First-principles data

1. GaIn$_2$Sc$_2$N$_5$ (space group R3m, #160): MACE-MPA-0 (machine-learned potential) C44 83.64 GPa, ν$_H$ 0.271, polycrystalline longitudinal sound velocity 6.800 km/s, polycrystalline transverse sound velocity 3.810 km/s, Debye temperature derived from elastic moduli 555.2 K
2. SnZrHfSe$_6$ (space group P3m1, #156), (0001) biaxial strain, ε = +1%: PBE+D3(BJ) lattice strain Δd/d$_0$ of the (0001) planes -0.522 %
3. ZnCd$_2$MgSe$_4$ (space group Amm2, #38), -1.2% [100] uniaxial strain: PET-OMAD-S+D3(BJ) (machine-learned potential) elastic strain energy 0.532 meV per atom, stress along the uniaxial loading direction (positive for tension) -0.567 GPa
4. ZnMg$_5$O$_6$ (space group P31m, #157), [11$\bar{2}$0]–[0001] shear strain: +1.5%: DFT (PBEsol) computed band-gap energy 2.79 eV
5. PtMoSe$_2$Te$_2$, nanosheet: DFT (PBEsol) average DOS within approximately ±0.2 eV of the Fermi level 0.650 states/eV per atom
6. Nb$_2$S$_5$ (space group I4/mmm, #139), under 2 GPa pressure: DFT (PBE) computed band-gap energy 0.00 eV
7. Cu$_8$HfSc$_3$ (space group R3m, #160): BLYP average DOS within approximately ±0.4 eV of the Fermi level 0.881 states/eV per atom
8. Tc2Al (space group I4/mmm): MS2 E$_f$ -0.42 eV/atom
9. Ga$_3$PAsSb (space group Imm2, #44), (001) biaxial strain, ε = -0.5%: DFT (PBEsol) unit-cell edge length a 4.036 Å, b 4.038 Å, c lattice constant 17.28 Å, ρ 5.152 g/cc, mean distance to the closest neighbouring atom 2.450 Å, minimum first-shell coordination distance d$_{min}$ of Ga 2.401 Å
10. SnMn (space group P4/mmm, #123): r2SCAN meta-GGA net spin moment 1.90 μ_B/atom
11. BiCuSCl$_2$ (space group Cmcm, #63): PBE+D3(BJ) E$_f$ -0.70 eV/atom
12. AlYN$_2$ (space group C2/m, #12): PET-OMAD-S (machine-learned potential) V/N 13.8 Å3/atom
13. Bi$_2$S$_3$ (space group R$\bar{3}$m, #166): PBE+D3(BJ) V/N 25.4 Å3/atom [expt.: Bi2S3 (Pnma): volume = 24.91 Å³/atom (diffraction)]
14. Cd$_2$MgS$_3$ (space group P6$_3$mc, #186), (10$\bar{1}$0) biaxial strain, ε = +2%: HSE06@PBE computed minimum vertical band gap 2.324 eV
15. ordered ReS0.25Te1.75 (space group P3m1): rev-vdW-DF2 V/N 24.6 Å3/atom
16. YNbCoAu (space group Amm2), at 3 GPa: rSCAN computed band-gap energy 0.00 eV
17. ordered W$_{0.5}$Mo$_{0.5}$Se$_2$ (space group P$\bar{6}$m2, #187), (0001) biaxial strain, ε = -2.4%: rev-vdW-DF2 lattice strain Δd/d$_0$ of the (0001) planes 1.168 %
18. CdCr$_{10}$CaBa$_2$ (space group Immm, #71): DFT (PBE) highest spin moment of any atom 3.010 Bohr magnetons
19. L12 AlNi$_3$: DFT (PBEsol) ρ 7.733 g/cc, mean distance to the closest neighbouring atom 2.489 Å, unit-cell edge length a 3.520 Å, average of the 12 shortest interatomic distances from the Ni site 2.489 Å [expt.: density = 7.5 g/cm³, a = 3.57 Å (L1_2 (γ'), 298 K, stoichiometric)]
20. PbZrBa$_2$O$_6$ (space group Fm$\bar{3}$m, #225), (111) biaxial strain, ε = -1%: DFT (PBEsol) unit-cell edge length a 8.416 Å, ρ 7.457 g/cc, mean distance to the closest neighbouring atom 2.251 Å, minimum first-shell coordination distance d$_{min}$ of Ba 2.957 Å, distance from barium to the furthest atom in its first coordination sphere 2.999 Å, lattice strain Δd/d$_0$ of the (111) planes 0.827 %
21. GeS, sheet, +0.75% uniaxial strain along a shortest lattice vector: DFT (PBE) (remark: doubtful) b 4.470 Å
22. Cu$_2$Mg (space group Fd$\bar{3}$m, #227), (111) biaxial strain, ε = -2.25%: EAM (force field) V/N 14.9 Å3/atom [expt.: unstrained Cu2Mg (Fd-3m): volume = 14.42 Å³/atom (diffraction)]
23. Cu2Al3 (space group P-3m1): DFT (PBE) ρ 4.615 g/cc, mean distance to the closest neighbouring atom 2.478 Å, unit-cell edge length a 4.141 Å, c lattice constant 5.041 Å, average of the 11 shortest interatomic distances from the Cu site 2.635 Å [expt.: a = 4.106, c = 5.094 Å (powder)]
24. Mn$_6$EuGe$_5$Si (space group Cmcm, #63): PBE+U E$_f$ -0.22 eV/atom